Simulation summary

Al5P2As3 in I-4m2 by GGA-PBEsol → calculated smallest direct gap 1.415 eV
orthorhombic-I zirconium oxide in #61, (001) biaxial strain, ε = -1.6% by HSE → calculated smallest direct gap 5.540 eV [measured: unstrained ZrO2 (monoclinic, P21/c): smallest direct gap 5.3 eV (electron energy loss spectroscopy)]
triclinic Zn₂Sn₄Pb₂SeS₇ in #1 by r²SCAN → calculated smallest direct gap 1.325 eV
rhombohedral rubidium fluoride in #160 by HSE → calculated smallest direct gap 7.427 eV [measured: RbF (cubic NaCl, Fm-3m): band gap 10.0 eV]
monoclinic ordered In₀.₈Al₀.₂N in #8, (001) biaxial strain, ε = -1.5% by HSE → calculated smallest direct gap 1.119 eV
Cu3N in Pm-3m, +1.6% biaxial strain in the (110) plane, other dimensions held by LC-ωPBE → calculated smallest direct gap 5.893 eV [measured: Cu3N (Pm-3m): smallest direct gap 2.21 eV (film, deposited in pure N2 at 3.5 Pa, Tauc plot)]
monoclinic barium zirconium tin oxide (BaZrSn₂O₇) in #5 by mBJ → calculated smallest direct gap 4.551 eV
tetragonal calcium indium sulfide in #97 by GW (G0W0@HSE06) → calculated smallest direct gap 3.782 eV [measured: CaIn2S4 (Fd-3m): optical gap 2.03 eV (powder, direct, hydrothermal microspheres, UV-Vis DRS Tauc plot)]
tetragonal magnesium thallium aluminum telluride (MgTlAlTe₄) in #82 by HSE → calculated smallest direct gap 1.495 eV, hole mass (harmonic mean over directions) 0.304 m_e
orthorhombic MgCdSeTe in #31 by LMBJ → calculated smallest direct gap 2.163 eV
trigonal Al₄Ga₄Te₃SeS₄ in #156, -4.5% strain along [112̄0], no Poisson relaxation by PBEsol0 → calculated smallest direct gap 1.631 eV
monoclinic Ag₂SiS₃ in #9 by HSE → calculated smallest direct gap 2.593 eV
tetragonal ruthenium bismuth bromide (RuBi₄Br₂) in #87 by HSE06+D3 → calculated smallest direct gap 1.247 eV
Na2I3Br in C2/m by HSE → calculated smallest direct gap 2.554 eV
triclinic Cd₂ZnC₁₀N₄O₈H₁₄Cl₄ in #2 by GGA-PBEsol → calculated smallest direct gap 2.501 eV
YTeCl, sheet, constrained to the BiTeCl lattice by HSE → calculated smallest direct gap 3.334 eV
stannite Cu2HgSiTe4 in I-42m, at 4 GPa by HSE → calculated smallest direct gap 1.037 eV
hexagonal K₆AsBi in #187 by HSE → calculated smallest direct gap 0.545 eV
trigonal W₂Mo₂S₅Te₃ in #156 by mBEEF (remark: doubtful: the gap is so narrow that the bands may be crossed or inverted) → calculated smallest direct gap 0.557 eV
rhombohedral Y₃SbO₆ in #148 by M06-SX → calculated smallest direct gap 3.383 eV
Pd4Te3SeCl8 in Cm by r²SCAN+D3(BJ) → calculated smallest direct gap 1.247 eV
monoclinic sulfuric anhydride in #14 by HSE06+D3(BJ) → calculated smallest direct gap 7.599 eV, median energy of the optical transitions 13.17 eV
tetragonal ordered Mg₀.₆Hg₀.₄Se in #119 by DD-r²SCANH → calculated smallest direct gap 1.601 eV
tetragonal tetrabromomethane in #121, under 1 GPa pressure by HSE06+D3 → calculated smallest direct gap 4.095 eV, hole mass (harmonic mean over directions) 1.407 m_e